Calculated properties

[DFT (r2SCAN)] NaLi₂VSi₄O₁₂ (P2₁): atomic volume = 11.1 A^3/atom
[hybrid DFT (HSE06)] MoTeO₆ (R3̄): calculated minimum direct band gap = 3.39 eV, calculated SOC-corrected band gap = 2.87 eV
[DFT (r2SCAN)] BaSrSiO4 (Pnma), (011) surface: surface energy = 0.93 J/m^2
[r²SCANh] Be₁₅Tl₂Ge₁₅P₃₂ (P4̄): calculated SOC-corrected band gap = 1.48 eV, theoretical density = 3.80 g/cm³, ΔE vs. competing phases = 36 meV atom⁻¹
[DFT (r2SCAN)] Na₂La₂Ag(BO₃)₃ (Amm2): calculated band gap = 3.39 eV
[r²SCAN+rVV10] Ge3Te4 (R-3m): heat of formation = -0.03 eV atom⁻¹
[DFT (r2SCAN)] LiP3H2 (Cc): heat of formation = -0.22 eV atom⁻¹
[r²SCAN+rVV10] BiPt2P7F24 (R3m), (0001) surface: surface energy = 0.16 J/m^2
[DFT (r2SCAN)] IrTe (P63/mmc): atomic volume = 20.3 A^3/atom; vs experimental value: volume = 18.09 Å³/atom (diffraction)
[DFT (r2SCAN)] Ta₇Ga₂ intermetallic (I4/mmm), (001) facet: workfunction = 4.57 eV
[DFT (r2SCAN)] Sr3Ge2Sb4 (P21/c), neutral Sr vacancy, Sr-rich: formation energy E_f = 3.97 eV
[r²SCAN+rVV10, with faces that a learned potential relaxed and DFT didn't] cesium copper tin selenide (CsCuSnSe₃) (Cmcm): E_f (5 nm NP, from slabs relaxed by MLIP, not DFT) = -0.604 eV atom⁻¹
[DFT (r2SCAN)] niobium iron aluminum silicide (Nb₄Fe₆AlSi) (P3̄m1): mean formation energy of a set of vacancies = 2.65 eV
[DFT (PBEsol)] Ca₄MgIr₂ICl (I4/mcm): atomic volume = 24.8 A^3/atom
[DFT (r2SCAN)] RbKTa₂Te₂O₁₂ (Imm2), (010) facet: surface energy = 1.24 J/m^2
[DFT (r2SCAN)] KMg₂(BF₄)F₄ (C2/m): net magnetization = 0.00 μ_B/atom